Simulation summary

crystal & space group & system & theory & volume [Å³ per atom] & expt. \\
\hline
Ba2Ca2Zn2AsPBi2 & Cm & at 1.5 GPa & DFT-PBEsol & 27.5 & - \\
calcium iridium zinc carbide Ca$_2$IrZnC & P4/mmm & at 10 GPa & PET-OMat-S (machine-learned potential) & 17.9 & - \\
InSb & Cmcm & - & DFT-r2SCAN & 28.8 & InSb (F-43m): volume 34.12 Å³/atom (diffraction) \\
La3Ni2S6 & I4/mmm & +2.4% biaxial strain in the (001) plane & DFT-r2SCAN & 22.7 & - \\
Mg$_3$CdHf$_4$Pd$_6$ intermetallic & Pm & - & PET-OMat-S (machine-learned potential) & 19.1 & - \\
NiSiP$_2$ & P-4m2 & - & GAM & 16.8 & - \\
RuCo$_4$Ni$_3$ intermetallic & Pmmm & - & DFT-PBEsol & 10.7 & - \\
CuAgAl2S2Te2 & C2 & P1 order with 50% unlike pairs & MACE-MPA-0 (machine-learned potential) & 24.7 & - \\
AgCd2AlSe4 & Cm & -3% uniaxial strain along [100] & DFT-r2SCAN & 26.5 & - \\
LaAg6Si2 & P4/mmm & - & DFT (LDA) & 17.5 & - \\
V6Ga2C & P4/mmm & - & DFT-PBEsol & 12.5 & - \\
niobium nickel silicide NbNi$_6$Si & P4/mmm & - & DFT-r2SCAN & 11.3 & - \\
InBPSb & P3m1 & - & DFT-HSE06 & 21.6 & - \\
ZnAs$_2$Te & R3m & (0001) in-plane biaxial strain of -0.5% & r2SCAN+D4 & 24.8 & - \\
C18H12CuS12 & P-1 & +0.75% biaxial strain in the (010) plane & r2SCAN+D3(BJ) & 12.6 & unstrained C18H12CuS12 (P-1): volume 12.90 Å³/atom (293 K, diffraction) \\
francium platinum fluoride Fr$_2$PtF$_5$ & P4/mmm & - & DFT-PBEsol & 22.8 & - \\
ScB3N4 & P-43m & - & DFT-PBEsol & 7.7 & - \\
Ta$_2$TiNb$_{12}$ intermetallic & I4/m & uniaxially strained by -0.75% along [001] & PET-MAD-S 1.6 (machine-learned potential) & 18.1 & - \\
LuAsO4 & I41/a & - & DFT-PBEsol & 11.2 & LuAsO4 (I41/amd): volume 12.53 Å³/atom (diffraction) \\
AgBC$_4$N$_4$ & P-43m & (001) in-plane biaxial strain of +0.8% & DFT-HSE06 & 19.4 & - \\
orthorhombic Cu2ZnGeS4 & Fmm2 & - & PET-MAD-S 1.6 (machine-learned potential) & 18.6 & - \\
lithium hafnium iridium germanide LiHfIrGe & F-43m & - & DFT-r2SCAN & 15.1 & - \\
TiRuCu & I4mm & - & DFT-r2SCAN & 13.8 & - \\
GaS & Cmcm & - & SevenNet-l3i5+D3(BJ) (machine-learned potential) & 21.5 & GaS (P63/mmc): volume 21.57 Å³/atom (diffraction) \\